Simulation summary

According to DFT (PBEsol), a neutral Li interstitial in tetragonal PbTiO3 in P4mm (30-atom cell) has a calculated maximum gap around the Fermi energy of 1.974 eV and a calculated HOMO-LUMO gap of 0.000 eV.

At the rSCAN level, a tin substitutional on aluminum (site 2 of 6) in monoclinic ordered AlP$_{0.5}$As$_{0.5}$ in Cm (site fraction 1/18) shows a calculated maximum gap around the Fermi energy of 1.752 eV and a calculated HOMO-LUMO gap of 0.000 eV.

Measurements on undoped BN (P-6m2) find an optical gap of 6.04 eV (deep-UV cryogenic micro-photoluminescence of the exciton). According to rev-vdW-DF2, a germanium substitutional on boron (site 2 of 2) in hexagonal boron nitride (BN) in P-6m2 (site fraction 1/18) has a calculated maximum gap around the Fermi energy of 2.128 eV and a calculated HOMO-LUMO gap of 0.583 eV.

Experiment gives SnSSe (alloy, P-3m1) a band gap of 1.59 eV (nanostructure, diffuse reflectance). According to PBE+D3(BJ), a bromine substitutional on sulfur in 1T-SnSSe (site fraction 1/9) has a calculated maximum gap around the Fermi energy of 0.768 eV and a calculated HOMO-LUMO gap of 0.000 eV.

According to PBE0, a manganese substitutional on scandium (site 3 of 3) in monoclinic YSc$_{3}$AlN$_{5}$ in Cm (site fraction 1/9) (remark: doubtful) has a calculated maximum gap around the Fermi energy of 1.966 eV.

At the r2SCAN+rVV10 level, an aluminum substitutional on zinc (site 1 of 2) in triclinic HZn$_{2}$PO$_{5}$ in P-1 (site fraction 1/8) shows a calculated maximum gap around the Fermi energy of 3.950 eV and a calculated HOMO-LUMO gap of 0.000 eV.

Experiment gives MgGeN2 (Pna21) a band gap of 4.28 eV (film, optical transmittance). At the WC level, a neutral nitrogen monovacancy (next to 1 Ge) in trigonal magnesium germanium nitride (MgGeN$_{2}$) in P3m1 (36 atoms per supercell) shows a calculated maximum gap around the Fermi energy of 0.726 eV and a calculated HOMO-LUMO gap of 0.000 eV.

Experiment gives undoped AgAlTe2 (I-42d) a band gap of 2.27 eV. At the PBE+D3(BJ) level, Hg substituting for Ag in AgAlTe2 in I-42d (25% Hg) shows a calculated maximum gap around the Fermi energy of 0.540 eV and a calculated HOMO-LUMO gap of 0.000 eV.

As measured, undoped SbSI (Pnma) has a band gap of 1.88 eV. At the HSE06@PBE level, a silicon substitutional on antimony in paraelectric antimony sulfide iodide in Pnma (site fraction 1/8) shows a calculated maximum gap around the Fermi energy of 1.363 eV, a calculated HOMO-LUMO gap of 1.363 eV, a cell spin magnetic moment of 1 μ_B and a largest local magnetic moment (spin contribution) of 0.238 μ_B.

At the HSE06 hybrid DFT level, a manganese substitutional on magnesium (next to 2 Se and 2 Te) in tetragonal Mg$_{3}$SeTe$_{2}$ in I-4m2 (doped with 16.7% manganese) shows a calculated maximum gap around the Fermi energy of 2.718 eV, a calculated HOMO-LUMO gap of 2.718 eV, a cell spin magnetic moment of 5 μ_B and a largest local magnetic moment (spin contribution) of 4.498 μ_B.

In the lab, KTaO3 (Pm-3m) shows a band gap of 3.4 eV. According to DFT (PBE), cubic perovskite KTO has a calculated maximum gap around the Fermi energy of 2.158 eV and a calculated HOMO-LUMO gap of 2.158 eV.

At the HSE06 hybrid DFT level, a cesium substitutional on rubidium in orthorhombic RbCdScN$_{2}$ in Pmm2 (site fraction 1/6) shows a calculated maximum gap around the Fermi energy of 1.168 eV and a calculated HOMO-LUMO gap of 1.168 eV.

At the AM05 level, rhombohedral ordered Ge$_{1.5}$Si$_{1.5}$N$_{4}$ in R3 shows a calculated maximum gap around the Fermi energy of 3.114 eV and a calculated HOMO-LUMO gap of 3.114 eV.

Experiment gives undoped NiO (R-3m) a band gap of 3.5 eV (4 K, optical reflectivity). According to DFT (PBEsol), a neutral hydrogen interstitial in rhombohedral nickel(II) oxide (NiO) in R-3m (28 atoms per supercell) (remark: doubtful: the moment doesn't fit the electron count, so bands are partly filled on this k-mesh) has a calculated maximum gap around the Fermi energy of 0.498 eV and a calculated HOMO-LUMO gap of 0.000 eV.

At the B3LYP level, neutral aluminum on the sulfur site (next to 3 Al and 1 Li) in trigonal lithium aluminum disulfide (LiAlS$_{2}$) in P3m1 (36 atoms per supercell) shows a calculated maximum gap around the Fermi energy of 1.063 eV, a calculated HOMO-LUMO gap of 0.919 eV, a cell spin magnetic moment of 1 μ_B and a largest local magnetic moment (spin contribution) of 0.090 μ_B.

According to DFT-LDA, neutral antimony on the gallium site in rhombohedral ordered In$_{0.75}$Ga$_{0.25}$Sb$_{0.25}$P$_{0.75}$ in R3m (32 atoms per supercell) has a calculated maximum gap around the Fermi energy of 0.546 eV and a calculated HOMO-LUMO gap of 0.546 eV.

Experimentally, undoped SiC (β (cubic, 3C), F-43m) has a band gap of 2.3 eV. At the PBEsol+D3(BJ) level, a nitrogen substitutional on carbon in 3C-silicon carbide in F-43m (doped with 12.5% nitrogen) shows a calculated maximum gap around the Fermi energy of 0.725 eV and a calculated HOMO-LUMO gap of 0.000 eV.

According to DFT (PBEsol), a gallium substitutional on aluminum (site 1 of 4) in rhombohedral ordered AlP$_{0.25}$As$_{0.75}$ in R3m (+3% equibiaxial strain in (0001) ∥ cubic {111}, replacing 1 in every 16) (remark: doubtful) has a calculated maximum gap around the Fermi energy of 1.027 eV.

At the DFT-LDA level, a bismuth substitutional on sulfur in 2H-molybdenum disulphide in P6$_{3}$/mmc (site fraction 1/16) (remark: doubtful: the moment doesn't fit the electron count, so bands are partly filled on this k-mesh) shows a calculated maximum gap around the Fermi energy of 0.555 eV and a calculated HOMO-LUMO gap of 0.000 eV.

At the DFT (PBEsol) level, a nanosheet of gallium(II) sulfide (GaS) shows a calculated maximum gap around the Fermi energy of 2.462 eV and a calculated HOMO-LUMO gap of 2.462 eV.

According to DFT-LDA, a neutral boron monovacancy in monoclinic Na$_{3}$BN$_{2}$ in P2$_{1}$/c (24 atoms per supercell) (remark: doubtful: the moment doesn't fit the electron count, so bands are partly filled on this k-mesh) has a calculated maximum gap around the Fermi energy of 1.331 eV and a calculated HOMO-LUMO gap of 0.000 eV.

In experiments on Mg0.5Zn0.5O (alloy), the band gap is 4.5 eV (film, metastable solid solution). At the HSE06+D3(BJ)-ATM level, a neutral oxygen monovacancy (site 1 of 6) in trigonal ordered Mg$_{0.5}$Zn$_{0.5}$O in P3m1 (48 atoms per supercell) shows a calculated maximum gap around the Fermi energy of 1.778 eV and a calculated HOMO-LUMO gap of 1.124 eV.

At the r2SCAN+rVV10 level, smithsonite (zinc carbonate) in R-3c shows a calculated maximum gap around the Fermi energy of 4.335 eV and a calculated HOMO-LUMO gap of 4.335 eV.

At the optB86b-vdW level, a neutral lithium interstitial in rhombohedral ordered AlTe$_{0.5}$Se$_{0.5}$ in R3m (28 atoms per supercell) (remark: doubtful: the moment doesn't fit the electron count, so bands are partly filled on this k-mesh) shows a calculated maximum gap around the Fermi energy of 0.919 eV and a calculated HOMO-LUMO gap of 0.000 eV.

Experimentally, Si0.5Ge0.5 (alloy, amorphous) has an optical gap of 1.43 eV (film, hydrogenated a-Si,Ge:H, about 50 at.% Ge, magnetron sputtered, Tauc plot). At the PBE0 level, wurtzite Si$_{0.5}$Ge$_{0.5}$ in P6$_{3}$mc shows a calculated maximum gap around the Fermi energy of 1.688 eV and a calculated HOMO-LUMO gap of 1.688 eV.

At the HSEsol level, a nanosheet of ScNbN$_{2}$Br$_{2}$ shows a calculated maximum gap around the Fermi energy of 1.601 eV and a calculated HOMO-LUMO gap of 1.601 eV.

At the HSE06 hybrid DFT level, a nitrogen substitutional on carbon (site 6 of 8) in monoclinic HfSi$_{7}$C$_{8}$ in Pm (doped with 3.12% nitrogen) shows a calculated maximum gap around the Fermi energy of 2.407 eV and a calculated HOMO-LUMO gap of 0.000 eV.

Experiment gives Ba0.5Sr0.5TiO3 (alloy, Pm-3m) an optical gap of 3.2 eV (film, spin-coated at 8000 rpm on Si, annealed at 850 C, Tauc plot from reflectance). At the WC level, a phosphorus substitutional on oxygen (site 3 of 3) in orthorhombic ordered Ba$_{0.5}$Sr$_{0.5}$TiO$_{3}$ in Amm2 (doped with 16.7% phosphorus) shows a calculated maximum gap around the Fermi energy of 0.486 eV and a calculated HOMO-LUMO gap of 0.000 eV.

According to HSE06+D3(BJ)-ATM, orthorhombic Na$_{4}$TiP$_{2}$O$_{9}$ in Cmme has a calculated maximum gap around the Fermi energy of 4.543 eV and a calculated HOMO-LUMO gap of 4.543 eV.

At the PBE0@PBE level, a barium substitutional on strontium in trigonal SrCd$_{2}$As$_{2}$ in P-3m1 (site fraction 1/6) shows a calculated maximum gap around the Fermi energy of 1.396 eV and a calculated HOMO-LUMO gap of 1.396 eV.

In the lab, undoped SrTiO3 (cubic perovskite, Pm-3m) shows a band gap of 3.2 eV. At the HSE06 hybrid DFT level, a fluorine substitutional on oxygen (site 2 of 2) in tetragonal STO (SrTiO$_{3}$) in P4/mbm (site fraction 1/18) shows a calculated maximum gap around the Fermi energy of 3.224 eV and a calculated HOMO-LUMO gap of 0.000 eV.

According to r2SCAN meta-GGA, a chlorine substitutional on oxygen (site 4 of 6) in rhombohedral Mg$_{3}$GaAlO$_{6}$ in R3m (site fraction 1/24) has a calculated maximum gap around the Fermi energy of 2.250 eV and a calculated HOMO-LUMO gap of 0.000 eV.